First-principles data

1. Cs4MgAs2 (R-3m): PET-OMAD-S+D3(BJ) (machine-learned potential) compression modulus 14 GPa
2. SbTaO₄ (Pnna): HSE06 computed maximum gap around the Fermi energy 4.160 eV, computed E_LUMO − E_HOMO 4.160 eV; vs measured: SbTaO4 (Pna21): band gap = 3.7 eV (powder, diffuse reflectance)
3. Cs5CuBi2 (R-3m): MACE-MPA-0 (machine-learned potential) lowest optical phonon frequency at Γ (imaginary shown as negative) 20.34 1/cm
4. Co₃NiCu₂ (P-6m2), (11-20) surface, 7.4 Å film: PBEsol total magnetic moment per atom 0.9 Bohr magnetons per atom